First-principles data

We ran DFT-LDA on Cu3Au-type Ni3Mn and found that its min. optical phonon freq. at Γ (imag. as negative) is 224.1 cm-1.
When CaMnAsBi (I4/mmm, #139) ((001) in-plane biaxial strain of +4.5%, no out-of-plane cell relaxation) is calculated with GGA-PBE, the magnetic moment per atom is 0.00 μ_B/atom.
When GaBGeO (P3m1, #156) (under 10 GPa) is calculated with r²SCAN, the N(E) within ~0.2 eV of EF is 0.152 states/eV per atom.
When CaVS3 (P4mm) is calculated with GGA-PBE, the crystal density is 2.731 g/cm^3, the average distance from each atom to its closest neighbor is 2.372 angstrom, the unit cell dimension a is 4.488 angstrom, the c-axis lattice parameter is 5.651 angstrom and the avg. NN distance at the V site (5 neighbors) is 2.309 angstrom.
When a sheet of PtSeTe is calculated with GGA-PBEsol (remark: doubtful), the electron affinity (EA) is 4.62 eV.
When 1T-hafnium(IV) sulfide is calculated with GW (G0W0 from LDA), the calculated lowest direct bandgap is 2.811 eV.
We ran SCAN on Sc4O3S3 (P2/m) and found that its calculated band gap Eg is 0.44 eV.
We ran r²SCAN on Ag2CuSn (Pm, #6) and found that its N(E) within ~0.2 eV of EF is 0.256 states/eV per atom.
When elemental iron (Fm-3m, #225) is calculated with MACE-MPA-0 (machine-learned potential), the vL (polycrystal) is 4.273 km/s, the polycrystalline transverse sound velocity is 2.898 km/s and the Debye temperature derived from elastic moduli is 432.5 K. In experiments on Fe (Im-3m), the longitudinal speed of sound is 5.85 km/s (plate (bulk) velocity) and the transverse speed of sound is 3200 m/s. In experiments on Fe (α, Im-3m), the Debye temperature is 464 K.
We ran PBE0@PBE on a sheet of Mo2SSe3 (isotropic in-plane strain of -1.5%) (remark: doubtful) and found that its E_vac − E_VBM is 6.11 eV.
When Co2NiCu2 (Imm2, #44) (biaxially strained by -0.5% in the (010) plane) is calculated with GGA-PBEsol, the unit cell dimension a is 2.438 angstrom, the lattice parameter b is 3.612 angstrom, the c-axis lattice parameter is 12.18 angstrom, the crystal density is 9.405 g/cm^3, the average distance from each atom to its closest neighbor is 2.418 angstrom and the minimum first-shell distance around Cu is 2.420 angstrom.
When Pd4GeSi (C2/m, #12) is calculated with MACE-MPA-0 (machine-learned potential), the min. optical phonon freq. at Γ (imag. as negative) is 17.78 cm-1.
We ran HSE06@PBE on t-hafnium(IV) oxide (ε_[001] = +0.5%, uniaxial) and found that its calculated band gap Eg is 6.48 eV. As measured, unstrained HfO2 (phase not stated) has a band gap of 5.9 eV.
When Sn2Pb3Si3 (Cm, #8) is calculated with GGA-PBEsol, the calculated band gap Eg is 0.00 eV.
When a sheet of MoWTe4 (+0.75% biaxial strain in its plane) is calculated with Stillinger-Weber (force field), the min. optical phonon freq. at Γ (imag. as negative) is 87.66 cm-1.
We ran PBEsol+D4 on strontium acetylide-I (remark: without LO-TO splitting) and found that its maximum zone-center phonon frequency (no LO-TO splitting) is 1867 cm-1. When SrC2 (I4/mmm) is measured, the highest zone-centre phonon is 1847 cm⁻¹ (powder, Raman).